Calculated properties

| Crystal | Symmetry | System | Functional | Remark | Result | measured |
|---|---|---|---|---|---|---|
| SrLi₄S₂Br₂ | P4/mmm, No. 123 | - | DFT (PBE) | - | elastic stiffness coefficient c13 15.47 GPa; elastic stiffness coefficient c33 42.68 GPa; elastic stiffness coefficient c44 8.72 GPa | - |
| Al₄As₃Sb | R3m, No. 160 | - | DFT (PBEsol) | - | elastic stiffness coefficient c13 35.26 GPa; elastic stiffness coefficient c33 130.3 GPa; elastic stiffness coefficient c44 31.39 GPa; Poisson's ratio (Voigt–Reuss–Hill average) 0.270; Vickers hardness predicted by an empirical model 5.429 GPa; polycrystalline longitudinal sound velocity 5.437 km s⁻¹ | - |
| GaAl₅N₆ | P31m, No. 157 | - | DFT (PBEsol) | - | elastic stiffness coefficient c13 103.7 GPa; elastic stiffness coefficient c33 368.4 GPa; elastic stiffness coefficient c44 106.4 GPa; Poisson's ratio (Voigt–Reuss–Hill average) 0.255; Vickers hardness predicted by an empirical model 17.74 GPa; polycrystalline longitudinal sound velocity 9.735 km s⁻¹ | - |
| In₃P₂Sb | P3m1, No. 156 | - | PBE+D3(BJ) | doubtful | elastic stiffness coefficient c13 31.71 GPa; elastic stiffness coefficient c33 106.3 GPa; elastic stiffness coefficient c44 22.36 GPa | - |
| WAs | I41md | on the lattice of TaAs | DFT (PBEsol) | - | elastic stiffness coefficient c13 121.0 GPa; elastic stiffness coefficient c33 211.4 GPa; elastic stiffness coefficient c44 73.56 GPa | - |
| SiSn | R3̄m, No. 166 | - | DFT (r2SCAN) | - | elastic stiffness coefficient c13 35.62 GPa; elastic stiffness coefficient c33 129.0 GPa; elastic stiffness coefficient c44 30.34 GPa; Poisson's ratio (Voigt–Reuss–Hill average) 0.285; Vickers hardness predicted by an empirical model 4.253 GPa; polycrystalline longitudinal sound velocity 4.565 km s⁻¹ | - |
| Mg₂CaSb₂ | P3̄m1, No. 164 | - | DFT (PBEsol) | - | elastic stiffness coefficient c13 23.21 GPa; elastic stiffness coefficient c33 69.21 GPa; elastic stiffness coefficient c44 29.68 GPa; Poisson's ratio (Voigt–Reuss–Hill average) 0.235; polycrystalline longitudinal sound velocity 4.475 km s⁻¹; S-wave velocity of the polycrystalline material 2.633 km s⁻¹ | longitudinal speed of sound = 4.33 km/s (polycrystal), transverse speed of sound = 2.716 km/s (polycrystal) |
| CdSnS₂ | P4/mmm, No. 123 | - | DFT (PBEsol) | - | elastic stiffness coefficient c13 32.46 GPa; elastic stiffness coefficient c33 146.0 GPa; elastic stiffness coefficient c44 21.53 GPa; Poisson's ratio (Voigt–Reuss–Hill average) 0.308; polycrystalline longitudinal sound velocity 4.430 km s⁻¹; S-wave velocity of the polycrystalline material 2.332 km s⁻¹ | - |
| KGe₂Br₅ | I4/mcm, No. 140 | - | DFT (PBEsol) | - | elastic stiffness coefficient c13 6.80 GPa; elastic stiffness coefficient c33 22.50 GPa; elastic stiffness coefficient c44 7.59 GPa; Poisson's ratio (Voigt–Reuss–Hill average) 0.244; polycrystalline longitudinal sound velocity 2.426 km s⁻¹; S-wave velocity of the polycrystalline material 1.411 km s⁻¹ | - |
| CdZn3S3Se | P3m1 | - | vdW-DF | - | elastic stiffness coefficient c13 28.58 GPa; elastic stiffness coefficient c33 97.50 GPa; elastic stiffness coefficient c44 19.93 GPa; Poisson's ratio (Voigt–Reuss–Hill average) 0.295; polycrystalline longitudinal sound velocity 4.343 km s⁻¹; S-wave velocity of the polycrystalline material 2.342 km s⁻¹ | - |
| TiHfCN | P4/mmm, No. 123 | - | DFT (PBEsol) | - | elastic stiffness coefficient c13 107.2 GPa; elastic stiffness coefficient c33 569.1 GPa; elastic stiffness coefficient c44 173.6 GPa; direction-averaged Drude plasma frequency 5.953 eV; Drude ħω_p (ab-plane component) 5.883 eV; c-axis unscreened plasma energy 6.091 eV | - |
| ScAlO3 | R3m | - | DFT (PBE) | - | elastic stiffness coefficient c13 137.9 GPa; elastic stiffness coefficient c33 286.4 GPa; elastic stiffness coefficient c44 124.0 GPa; Poisson's ratio (Voigt–Reuss–Hill average) 0.287; polycrystalline longitudinal sound velocity 9.226 km s⁻¹; S-wave velocity of the polycrystalline material 5.040 km s⁻¹ | ScAlO3 (Pnma): longitudinal speed of sound = 9.25 km/s (polycrystal, bulk density 4.15 g/cm3), transverse speed of sound = 4.86 km/s (polycrystal, bulk density 4.15 g/cm3) |
| Ga₄TeSe₂S | P3m1, No. 156 | - | DFT-LDA | - | elastic stiffness coefficient c13 11.69 GPa; elastic stiffness coefficient c33 35.74 GPa; elastic stiffness coefficient c44 8.88 GPa; Poisson's ratio (Voigt–Reuss–Hill average) 0.254 | - |
| GeSi₄C₅ | P3m1, No. 156 | - | GFN1-xTB (tight binding) | - | elastic stiffness coefficient c13 81.90 GPa; elastic stiffness coefficient c33 433.9 GPa; elastic stiffness coefficient c44 110.1 GPa | - |
| InAgPCl | P3m1, No. 156 | - | DFT (PBE) | - | elastic stiffness coefficient c13 25.48 GPa; elastic stiffness coefficient c33 70.08 GPa; elastic stiffness coefficient c44 12.40 GPa | - |
| InGaSe2 | R3m | - | PBEsol+D3(BJ) | - | elastic stiffness coefficient c13 18.22 GPa; elastic stiffness coefficient c33 51.58 GPa; elastic stiffness coefficient c44 16.35 GPa | - |